First-principles data

Q: What does vdW-DF3-opt1 give for MgHgSnPbP4 (I-4)?
A: The volume is 26.0 Å³/atom.

Task: estimate the r2SCAN result for Sr5Se4Te (Immm) (+2.4% uniaxial strain along [001]) (remark: without LO-TO splitting).
Answer: highest zone-center phonon 173 cm-1

Task: estimate the PBEsol result for RuO2 (No. 136).
Answer: resistivity from phonons at 300 K (in the basal plane) 38.58 μΩ cm, resistivity from phonons at 300 K (along c) 40.32 μΩ cm, electron-phonon coupling constant λ 0.900 and electrons' mean free path at 300 K 4.355 nm
When RuO2 (P42/mnm) is measured, the resistivity is 40 μΩ cm (298 K) and the resistivity is 36 μΩ cm (along c, 295 K, AC four-probe).

Q: What does PBEsol give for MgCd4Hg3Te8 (No. 156)?
A: The shear modulus (Hill average) is 13.00 GPa, the Young's modulus (Hill average) is 35.23 GPa, the elastic constant C11 is 59.36 GPa, the elastic constant C12 is 34.47 GPa, the elastic constant C13 is 27.02 GPa and the elastic constant C33 is 68.14 GPa.

Task: estimate the rVV10 result for In2Ga2S3Se (No. 8).
Answer: calculated smallest direct gap 0.475 eV

Task: estimate the HSE06 result for Mg3Mn3Se4Te2 (No. 156) (under biaxial strain of +3% in the (0001) plane) (remark: not the ground state).
Answer: largest spin moment on one atom 4.629 μB, energy relative to the unstrained cell 12.20 meV/atom and mean in-plane stress, positive in tension 2.232 GPa

Q: What does HISS give for Sc2YAl2N5 (No. 160) (under biaxial strain of -1.5% in the (0001) plane) (remark: without LO-TO splitting)?
A: The highest zone-center phonon is 790 cm-1.

Q: What does PBEsol give for CaNiGeH (No. 129)?
A: The volume is 14.7 Å³/atom.
As measured, it has a volume of 15.52 Å³/atom (diffraction).